Ag (Pnnm, orthorhombic) was studied in r2SCAN, harmonic, where its softest optical mode frequency at the Γ point (r2SCAN, negative for an unstable mode) equals 6 cm-1, its highest zone-centre mode frequency from r²SCAN, neglecting LO–TO splitting equals 176 cm-1, its lowest cell-doubling phonon frequency (r2SCAN, negative if imaginary) equals 5 cm-1, its largest-magnitude imaginary frequency in the r2SCAN phonon spectrum (shown as negative, 0 if none) equals 0 cm-1, its highest lattice vibrational frequency from the r2SCAN meta-GGA equals 183 cm-1 and its mean vibrational frequency from the r²SCAN functional equals 104 cm-1.
Experiment gives Si (Ia-3) a density of 2.559 g/cm³ (Si-III (gamma), cubic, metastable, after pressure release). Experiment gives Si (Fd-3m) a cohesive energy of 4.62 eV per atom. Within r2SCAN meta-GGA, BC8 Si is found to have a ρ_calc of 2.55 g/cm^3, a decomposition energy ΔEd (compound minus competing phases) of 189 meV atom⁻¹, a cohesion energy of 4.48 eV atom⁻¹ and a total DOS at the Fermi energy of 0.04 per eV per atom.
Sc₄BiS₂ (Cmcm, orthorhombic) was studied in Eliashberg theory (on r2SCAN's linear response, with PBEsol's spin-orbit correction), where its Sommerfeld coefficient γ (r2SCAN, SOC-corrected where applicable) equals 7.74 mJ/(mol K²), its anisotropic Eliashberg Tc (r2SCAN, with any spin-orbit correction) equals 0.0 K, its electron-phonon mass enhancement parameter λ equals 0.28, its r2SCAN superconducting transition temperature from isotropic Eliashberg theory including any spin-orbit correction equals 0.0 K, its electron–phonon coupling constant times mean square phonon energy (r2SCAN, including any spin–orbit correction) equals 127 meV² and its logarithmic average phonon frequency ω_log equals 15.8 meV.
Within DFT (PBEsol), Ba₂Nd₇P₆ (R-3m, rhombohedral) is found to have a modulus of rigidity (G) of 19 GPa and a Young's modulus of elasticity of 50 GPa.
TiPd₃Pt₄ (I4/mmm, tetragonal) was studied in r2SCAN meta-GGA, where its bulk modulus B equals 227 GPa.
Po2Te3 (C2/m) was studied in G₀W₀@r2SCAN, where its τe at 2 eV (G₀W₀) equals 6.7 fs, its mean free path for inelastic scattering of 2 eV electrons at the G0W0 level equals 5.9 nm, its mean free path for inelastic scattering of 5 eV electrons at the G0W0 level equals 5.3 nm, its hot-hole lifetime at 2 eV (G0W0) equals 6.5 fs and its G0W0 hole inelastic mean free path at 2 eV equals 6.9 nm.
In experiments on HfSiO4 (I41/amd), the thermal conductivity is 11 W/(m K) (polycrystal, 295 K). HfSiO4 (I41/amd) (temperature: 300, grain: 20) was studied in HSE06 hybrid DFT, where its lattice thermal conductivity along the most conductive direction at room temperature from the Boltzmann transport equation with HSE06 equals 22.24 W m⁻¹ K⁻¹, its isotopically pure mean κL at room temperature (HSE06, BTE) equals 20.08 W m⁻¹ K⁻¹, its relative contribution of four-phonon processes to the scattering of heat-carrying modes at room temperature, from the Boltzmann transport equation with HSE06 equals 3.4 %, its thermal-conductivity-weighted median phonon mean free path at room temperature from HSE06 BTE calculations equals 82.0 nm, its HSE06 lattice thermal conductivity in the a direction at room temperature from the phonon BTE equals 18.81 W m⁻¹ K⁻¹ and its HSE06 phonon thermal conductivity in the b direction at room temperature from Boltzmann transport theory equals 18.81 W m⁻¹ K⁻¹.
Within r2SCAN+U, Nb₆V₃O₁₁ (P-3m1, trigonal) is found to have a net magnetic moment μ of 0.00 Bohr magnetons per atom.
ferrielectric CuInP₂S₆ was studied in r2SCAN+rVV10, where its atomic volume equals 21.1 Å^3/atom.
Within HSE06 hybrid DFT, K₃Lu(AsO₄)₂ (P-3m1, trigonal) is found to have a computed Eg^dir of 5.99 eV and a computed energy gap including spin-orbit interaction of 5.85 eV.
BaLaNbVO₆ (I-4, tetragonal) was studied in r2SCAN meta-GGA, where its net magnetic moment μ equals 0.00 Bohr magnetons per atom.
Within Meep, on r2SCAN with the gap of HSE06, Lu₃BiIn₄Te₆Se₂ (R-3m, rhombohedral) is found to have a wire-grid polarizer extinction ratio at 365 nm of 41.2 dB and a WGP transmittance at 365 nm of 61 %.